| Formula | Symmetry | Functional | Volume [Å³/atom] | lab value |
|---|---|---|---|---|
| MnCoSi | I4mm | PBEsol | 11 | MnCoSi (Pnma): volume 12.34 Å³/atom (diffraction) |